Simulation summary

MnTcBr2Cl4 [C2, monoclinic]
functional: r2SCAN+U
V/N: 27.3 Å³/atom

Li3V2O5 [C2/c, monoclinic]
functional: r2SCAN+U
V/N: 8.4 Å³/atom

Li4SmPb2 [Imma, orthorhombic]
functional: r2SCAN meta-GGA
V/N: 22.6 Å³/atom

B-type Nd2O3 [C2/m]
functional: DFT (PBEsol)
V/N: 15.4 Å³/atom
measured: Nd2O3 (P321): volume 15.35 Å³/atom (diffraction)

RbAuCl3 [I4/mmm]
functional: DFT (PBE)
V/N: 31.3 Å³/atom

NaMn2CuAs2 [Amm2, orthorhombic]
functional: r2SCAN meta-GGA
V/N: 18.9 Å³/atom

K13Fe4O17 [I-4, tetragonal]
functional: r2SCAN+U
V/N: 18.8 Å³/atom

Na3FeP2 [Ibam, orthorhombic]
functional: r2SCAN meta-GGA
V/N: 21.2 Å³/atom

rhombohedral lanthanum gallate
functional: r2SCANh
V/N: 11.7 Å³/atom
measured: volume 11.91 Å³/atom (diffraction)

Sr2NiH4 [C2/c]
functional: r2SCAN meta-GGA
V/N: 15.1 Å³/atom

TaO2Cl2 [Cmmm, orthorhombic]
functional: r2SCAN+rVV10
V/N: 18.9 Å³/atom

NiTcO3 [R3c, rhombohedral]
functional: r2SCAN meta-GGA
V/N: 10.3 Å³/atom